In the lab, As (R-3m) shows a volume of 21.52 Å³/atom (299 K, diffraction). We ran rVV10 on As (C2/m) and found that its volume is 23.8 Å³ per atom.
When Li3ReO4 (I-42m) (at 5 GPa) is calculated with HSEsol+SOC, the volume is 9.8 Å³ per atom.
When Lu5TlWO12 (P1) is calculated with GGA-PBEsol, the volume is 12.8 Å³ per atom.
When MoRu2Ni (P-6m2) (at 1.5 GPa) is calculated with SevenNet-l3i5 (machine-learned potential), the volume is 13.6 Å³ per atom.
We ran GGA-PBEsol on TiIrRhIn (I-4m2) (+1% biaxial strain in the (001) plane) and found that its volume is 15.5 Å³ per atom.
We ran HSE on Si5C3 (R3m) (+2% uniaxial strain along [0001]) (remark: doubtful: the cell isn't fully relaxed) and found that its volume is 12.3 Å³ per atom.
When CsRb3Te2 (P-4m2) is calculated with HSE, the volume is 54.3 Å³ per atom.
When Sc4Au3Cd (R-3m) (at 3 GPa) is calculated with GGA-PBEsol, the volume is 18.9 Å³ per atom.
We ran HSE on RuRhPbO6 (P312) (at 8 GPa) and found that its volume is 11.1 Å³ per atom.
We ran r²SCAN on VNiSi (P6_3/mmc) and found that its volume is 11.8 Å³ per atom.
We ran PET-OMat-S (machine-learned potential) on YScIn2N4 (R3m) (-1% uniaxial strain along [0001]) and found that its volume is 13.0 Å³ per atom.
We ran MS2 on LaYInAl (F-43m) and found that its volume is 26.6 Å³ per atom.
When Nb2TaIr (P4_2/mmc) is calculated with HSE, the volume is 16.9 Å³ per atom.
When Ir6Zn3AlGa2 (Immm) is calculated with GGA-PBEsol, the volume is 13.4 Å³ per atom.
When MoNb5N6 (P-6m2) is calculated with MACE-MPA-0 (machine-learned potential), the volume is 10.8 Å³ per atom.
When Na2BaSiSe4 (I-42m) is calculated with vdW-DF-C09, the volume is 27.5 Å³ per atom.